Simulation summary

## PbTe in P6_3/mmc, no. 194
DFT (r2SCAN) results
modulus of rigidity (Hill average): 21.68 GPa
E_VRH: 55.41 GPa
elastic constant C11: 57.20 GPa
elastic constant C12: 28.01 GPa
elastic constant C13: 33.20 GPa
experimental value: PbTe (Fm-3m): shear modulus 22.6 GPa; PbTe (cubic, Fm-3m): Young's modulus 56 GPa (polycrystal, 293 K, isotropic average from single-crystal data)

## VRh6In in P4/mmm, no. 123
DFT (r2SCAN) results
elastic constant C33: 330.2 GPa
elastic constant C44: 132.1 GPa
Poisson's ratio (Hill): 0.297
longitudinal sound speed in the polycrystalline material: 5.832 km/s
transverse elastic wave velocity in the polycrystal: 3.135 km/s
elastic Debye temperature θD: 429.7 K

## MoN in I4/mmm, no. 139, lattice parameters set to CrN values
GAM results
DOS within ~0.4 eV of EF: 0.764 states/eV per atom

## Mo16AgAu in C2/m, no. 12, -1.6% [100] uniaxial strain
DFT (r2SCAN) results
unit cell dimension a: 9.862 Å
lattice parameter b: 9.613 Å
length of lattice vector c: 6.339 Å
crystallographic density Dx: 10.71 g cm⁻³
average nearest-neighbor distance ⟨dNN⟩: 2.674 Å
shortest Ag nearest-neighbour distance: 2.805 Å

## C10H6Se2 in P-1, no. 2
rVV10 results
effective mass of electrons: 1.33 m₀

## SnGeS3 in P-31m, on the lattice of SnGeSe3
hybrid DFT (HSE06) results
theoretical VBM–CBM gap: 0.00 eV
experimental value: unstrained SnGeS3 (monoclinic): band gap 2.23 eV

## Ca2CoZnO6 in C2/m, no. 12
hybrid DFT (HSE06) results
magnetization M: 0.30 Bohr magnetons per atom

## Ga2BiSb in P-4m2, no. 115, P-4m2 ordering, 17% unlike pairs
ωB97X results
theoretical VBM–CBM gap: 2.22 eV

## HfTi2Ni4Sb4 in Ama2, no. 40
PET-OMat-S (machine-learned potential) results
lowest optical phonon frequency at Γ (imaginary shown as negative): 66.49 cm⁻¹

## Ta2SC in P6_3/mmc, no. 194
DFT (r2SCAN) results
DOS within ~0.2 eV of EF: 0.386 states/eV per atom

## GdH3 in P63/mmc, +2% biaxial strain in the (0001) plane
hybrid DFT (HSE06) results
theoretical VBM–CBM gap: 0.00 eV
experimental value: GdH3 (P-3c1): optical gap 2.55 eV (at an unstated temperature, by optical transmission, on a film)

## AuCu3-type PuAl3
DFT (r2SCAN) results
E_f: -0.39 eV atom⁻¹
experimental value: PuAl3 (phase not stated): formation enthalpy -180.8 kJ/mol

## Fe8GaN4 in I4/m, no. 87
DFT (r2SCAN) results
remark: doubtful: it includes the strain energy of another functional's geometry
E_f: 0.18 eV atom⁻¹

## La2NiLiSn4 in Amm2, no. 38
DFT-PBEsol results
atomic volume: 23.5 Å³ per atom

## Ti2Ag in I4/mmm, no. 139, +1.5% [100] uniaxial strain
DFT-PBEsol results
atomic volume: 16.7 Å³ per atom

## NaAlSe2 in I-42d, no. 122, -0.8% [110] uniaxial strain
SCAN+rVV10 results
harmonic mean of the directional hole effective masses: 0.639 m₀